Simulation summary

MnS2 (space group No. 62) | DFT-PBEsol (remark: not the ground state) | mass density 4.145 g/cc | ⟨d_NN⟩ 2.260 Å | a 10.05 Å | lattice constant b 3.299 Å | unit-cell edge length c 5.751 Å | average bond length from S to its 3 closest atoms 2.288 Å; vs observed: MnS2 (hauerite (pyrite type), Pa-3): density = 3.463 g/cm³ (natural mineral, specific gravity)
GaYN2 (space group No. 115), neutral Y(i), 32-atom cell | DFT-PBEsol | maximum host-atom displacement Δr_max 1.092 Å
AsSbSTe2, 2D sheet, under +1.6% of biaxial strain in its plane | PBE+D3 (remark: doubtful) | electron affinity χ 4.90 eV
(0001) Mo2P2O surface (space group No. 166), 12.4 Å film | DFT (LDA) | density of states within about 0.2 eV of the Fermi energy 0.783 states/eV per atom
Ge3Si3N8 (space group R3), neutral N vacancy (next to 2 Ge and 1 Si), 28-atom cell | AM05 (remark: doubtful) | total magnetization of the cell 0.431 μ_B | largest local magnetic moment (spin contribution) 0.066 μ_B
NaLiTaNbO6 (space group C2) | MACE-MPA-0 (machine-learned potential) | highest Gamma-point phonon wavenumber of the calculated cell 727.5 cm^-1
CoNiCu (space group P3m1) | DFT-PBE | E_f 0.06 eV per atom
In2ScN3 (space group No. 36) | PET-OMat-S+D3(BJ) (machine-learned potential) | softest optical mode frequency at q = 0 (negative if unstable) 98.73 cm^-1
InSb (space group No. 123) | DFT-PBE | density of states within about 0.4 eV of the Fermi energy 0.581 states/eV per atom
SnCuF6 (space group No. 2), In(Sn), 1 in 4 | DFT-PBEsol | total magnetization of the cell 5 μ_B | largest local magnetic moment (spin contribution) 0.876 μ_B
(11-20) TiSiC2 surface (space group No. 186), 8.1 Å film | DFT-PBEsol | calculated lowest direct bandgap 0.616 eV
ZnCuSe2 (space group No. 160) | DFT-PBEsol | density of states within about 0.2 eV of the Fermi energy 0.477 states/eV per atom | mean magnitude of the group velocity on the Fermi surface 4.578 10⁵ m/s
rutile TiO2 (space group No. 136) | DFT (r2SCAN) | calculated widest gap in the density of states around E_F 2.197 eV | calculated energy gap between occupied and unoccupied states 2.197 eV; vs observed: band gap = 3.0 eV (rutile, bulk)
(001) wolframite-type WMgO4 surface, 9.9 Å film | DFT (r2SCAN) | calculated band gap 3.58 eV; vs observed: bulk WMgO4 (wolframite, monoclinic, P2/c): band gap = 4.06 eV
Al4Ni2NbTi (space group No. 25) | RPBE | density of states within about 0.4 eV of the Fermi energy 0.791 states/eV per atom
ReRu3 (space group P63/mmc), (0001) surface, 4.3 Å film | DFT-PBE | workfunction 4.92 eV
TiZrSi2 (space group No. 31) | PET-OMat-S (machine-learned potential) | E_f -0.84 eV per atom
(010) orthorhombic SnS surface (space group No. 62), 10.1 Å film | revTPSS (remark: doubtful: it includes the strain energy of another functional's geometry) | E_surf 0.43 J m-2
Ni2Co3Gd (space group No. 65) | PBEsol+U (remark: not the ground state) | net spin moment 1.98 μB per atom
GaTlSe2 (space group No. 140) | HSE06@PBE | calculated band gap 0.63 eV; vs observed: GaTlSe2 (monoclinic, C2/c): band gap = 1.95 eV (indirect)
(010) AgW2 surface (space group No. 69), 6.6 Å film | DFT-PBE | workfunction 4.62 eV
(11-20) R8 Ge surface, 7.5 Å film, hydrogen-capped | DFT (r2SCAN) | electron affinity χ 3.60 eV
Ti2SiGe (space group No. 10) | DFT-PBE | minimum atomic pair distance r_min 2.603 Å
Al5In3N8 (space group Cm) | DFT (LDA) (remark: doubtful: it includes the strain energy of another functional's geometry) | E_f -1.13 eV per atom
ZrCeO2S2 (space group No. 160), 2D sheet, 1 layer | PBE+D3(BJ) | calculated lowest direct bandgap 1.061 eV
Al2SrSi2 (space group No. 164), neutral N(i), 45-atom cell | PBE+D4 | density of states within about 0.4 eV of the Fermi energy 0.163 states/eV per atom
Ga5P2As3 (space group No. 8), neutral As(P), 30-atom cell, from the pure elements | revTPSS (remark: doubtful: it includes the strain energy of another functional's geometry) | E_f 0.13 eV
WHfLi2O6 (space group No. 146), Ni(Li) (3-fold site), 1 in 8 | DFT-PBE | total magnetization of the cell 1.006 μ_B | largest local magnetic moment (spin contribution) 1.332 μ_B
Al2YLaO6 (space group No. 155), Pb(Al), 1 in 8 | PBE0 | calculated widest gap in the density of states around E_F 2.519 eV | calculated energy gap between occupied and unoccupied states 1.992 eV | total magnetization of the cell 1 μ_B | largest local magnetic moment (spin contribution) 0.161 μ_B
(010) TiHfSi2 surface (space group No. 11), 9.2 Å film | DFT-PBEsol | E_surf 2.11 J m-2
FeNi2ZnAl2 (space group Pm) | DFT-PBE | E_f -0.41 eV per atom
ZnMgGe2O6 (space group No. 8) | SevenNet-0 (machine-learned potential) | mean atomic volume 11.4 Å³/atom